First-principles data

Q: What does DFT-PBEsol give for Nb2CrMn3 (space group P4/mmm, tetragonal)?
A: The calculated electronic band gap is 0.00 eV.

Q: What does hybrid DFT (HSE06) give for Cd3Zn2Te5 (space group I-4m2, tetragonal)?
A: The calculated electronic band gap is 1.67 eV.
Measurements on Zn0.40Cd0.60Te (alloy, F-43m) find a band gap of 1.84 eV (film, 4.5 K, exciton photoluminescence plus binding energy).

Q: What does DFT-PBEsol give for AuAsO4 (space group C2/c, monoclinic) (remark: doubtful: it relaxed to a cell whose proportions differ from the given one's by over 8%)?
A: The calculated electronic band gap is 1.95 eV.

Q: What does GLLB-SC give for AlSb (space group F-43m) (+1.5% biaxial strain in the (110) plane, other dimensions held)?
A: The calculated electronic band gap is 2.00 eV.
In experiments on unstrained AlSb (zincblende, F-43m), the band gap is 1.62 eV.

Q: What does hybrid DFT (HSE06) give for Ba2VO4 (space group I4/mmm, tetragonal) (under biaxial strain of +1% in the (100) plane)?
A: The calculated electronic band gap is 2.20 eV.

Q: What does DFT (LDA) give for HfSn3S3Se5 (space group P3m1, trigonal)?
A: The calculated electronic band gap is 0.44 eV.

Q: What does hybrid DFT (HSE06) give for full-Heusler FeCo2Ga (+0.75% uniaxial strain parallel to [111])?
A: The calculated electronic band gap is 0.00 eV.
When unstrained FeCo2Ga (Fm-3m) is measured, the band gap is 0 eV (metallic, no gap).

Task: estimate the hybrid DFT (HSE06) result for BaSrPtSi (space group R3m, rhombohedral).
Answer: calculated electronic band gap 0.00 eV